First-principles data

Q: What does r2SCAN meta-GGA give for LaScAl2O6 (P4/mmm) (2 + 2 superlattice)?
A: The harmonic mean of the directional hole effective masses is 1.875 m_0.

Task: estimate the DFT (PBE) result for ScBN2 (P3m1, trigonal).
Answer: harmonic mean of the directional hole effective masses 1.004 m_0

Q: What does DFT (PBE) give for ordered ScTa0.5Nb0.5O4 (Cmmm, orthorhombic) (m/n superlattice, m = 2, n = 2)?
A: The harmonic mean of the directional hole effective masses is 2.215 m_0.

Task: estimate the DFT (PBEsol) result for NaCl-type CaTe.
Answer: harmonic mean of the directional hole effective masses 0.308 m_0

Q: What does PBE+D3(BJ) give for Si2N2O (Cmc2_1, orthorhombic)?
A: The harmonic mean of the directional hole effective masses is 2.485 m_0.

Q: What does DFT (PBE) give for PbBrCl (P-42_1m, tetragonal) (m/n superlattice, m = 2, n = 2)?
A: The harmonic mean of the directional hole effective masses is 1.237 m_0.

Task: estimate the DFT-LDA result for K2ClBr (R-3m).
Answer: harmonic mean of the directional hole effective masses 1.374 m_0

Task: estimate the DFT-LDA result for ordered Al0.5Ga0.5P0.5As0.5 (Pmm2, orthorhombic) (m/n superlattice, m = 1, n = 1).
Answer: harmonic mean of the directional hole effective masses 0.212 m_0

Task: estimate the DFT (PBEsol) result for ordered Cd0.5Zn0.5Se0.5S0.5 (P3m1, trigonal).
Answer: harmonic mean of the directional hole effective masses 0.246 m_0

Task: estimate the DFT (PBE) result for Na2MgGeO4 (C2/m, monoclinic) (remark: doubtful).
Answer: harmonic mean of the directional hole effective masses 1.122 m_0

Task: estimate the GLLB-SC result for BiSbSe3 (Cc).
Answer: harmonic mean of the directional hole effective masses 0.726 m_0

Q: What does revPBE give for BaSrZnMoO6 (F-43m, cubic) (m/n superlattice, m = 1, n = 1) (remark: doubtful)?
A: The harmonic mean of the directional hole effective masses is 0.717 m_0.

Q: What does PBE+D3(BJ) give for WMoSe2S2 (P-6m2) (2 + 2 superlattice)?
A: The harmonic mean of the directional hole effective masses is 0.753 m_0, the Voigt–Reuss–Hill shear modulus is 45.85 GPa, the Young's modulus E in the Hill approximation is 109.7 GPa, the c11 is 218.1 GPa, the c12 is 45.38 GPa and the c13 is 11.76 GPa.

Q: What does LDA (VWN) give for Pb3CdS4 (R-3m, rhombohedral)?
A: The harmonic mean of the directional hole effective masses is 0.282 m_0.

Task: estimate the GLLB-SC result for ordered In0.5Ga0.25Al0.25As0.5P0.5 (Pmm2, orthorhombic) (m/n superlattice, m = 1, n = 1).
Answer: harmonic mean of the directional hole effective masses 0.201 m_0

Q: What does rev-vdW-DF2 give for 2H-WSe2?
A: The harmonic mean of the directional hole effective masses is 0.872 m_0.
In the lab, WSe2 (single layer, P63/mmc) shows a hole mass of 0.54 m_e (monolayer, film, ARPES).

Task: estimate the PBE+D3(BJ) result for Cd4Zn2Se3S3 (Pm, monoclinic) (m/n superlattice, m = 1, n = 1).
Answer: harmonic mean of the directional hole effective masses 0.247 m_0

Q: What does DFT (PBEsol) give for ordered Mg0.25Cd0.25Zn0.5O (Pm, monoclinic) (m/n superlattice, m = 1, n = 1)?
A: The harmonic mean of the directional hole effective masses is 0.492 m_0.

Task: estimate the BLYP+D3 result for ordered Mg0.5Zn0.5Se (Pca2_1, orthorhombic) (m/n superlattice, m = 2, n = 2).
Answer: harmonic mean of the directional hole effective masses 0.421 m_0

Task: estimate the r2SCAN meta-GGA result for ZrSnGeSiO8 (Pm, monoclinic) (m/n superlattice, m = 1, n = 1).
Answer: harmonic mean of the directional hole effective masses 1.700 m_0

Q: What does DFT (PBE) give for A-type Y2O3?
A: The harmonic mean of the directional hole effective masses is 0.893 m_0.

Q: What does RPBE give for ordered Cd0.25Hg0.25Zn0.5Se0.5Te0.5 (Pm, monoclinic) (m/n superlattice, m = 1, n = 1)?
A: The harmonic mean of the directional hole effective masses is 0.122 m_0.

Q: What does r2SCAN meta-GGA give for RbLiS (P4/nmm)?
A: The harmonic mean of the directional hole effective masses is 1.150 m_0.

Q: What does DFT (PBE) give for Y2TaNbO8 (P1) (1 + 1 superlattice)?
A: The harmonic mean of the directional hole effective masses is 1.906 m_0.

Q: What does DFT (PBEsol) give for CsSnClI2 (P4/mmm, tetragonal) (remark: doubtful: the gap is so narrow that the bands may be inverted)?
A: The harmonic mean of the directional hole effective masses is 0.036 m_0.

Task: estimate the DFT (PBEsol) result for PbHfO3 (P4mm, tetragonal).
Answer: harmonic mean of the directional hole effective masses 0.550 m_0

Task: estimate the DFT (PBE) result for SrTiO3 (P4mm, tetragonal) (remark: doubtful).
Answer: harmonic mean of the directional hole effective masses 1.224 m_0

Q: What does DFT (PBE) give for ordered Rb0.5Li0.5Se (P6_3/mmc, hexagonal)?
A: The harmonic mean of the directional hole effective masses is 0.921 m_0.

Task: estimate the DFT (PBE) result for ordered Sr0.5Ca0.5H2 (P4/nmm, tetragonal) (m/n superlattice, m = 2, n = 2).
Answer: harmonic mean of the directional hole effective masses 0.308 m_0, Voigt–Reuss–Hill shear modulus 27.83 GPa, Young's modulus E in the Hill approximation 67.34 GPa, Poisson's ratio ν_H in the Hill approximation 0.210, polycrystalline longitudinal sound velocity 5.631 km/s and transverse wave speed c_T in a polycrystalline solid 3.412 km/s

Task: estimate the DFT (PBEsol) result for BaSrZrTiO6 (Pmm2) (2 + 2 superlattice) (remark: doubtful).
Answer: harmonic mean of the directional hole effective masses 1.409 m_0

Task: estimate the r2SCAN meta-GGA result for Cu2ScGaO4 (P-3m1, trigonal) (m/n superlattice, m = 1, n = 1) (remark: doubtful).
Answer: harmonic mean of the directional hole effective masses 1.435 m_0

Task: estimate the RPBE result for Cd3STe2 (Imm2, orthorhombic).
Answer: harmonic mean of the directional hole effective masses 0.215 m_0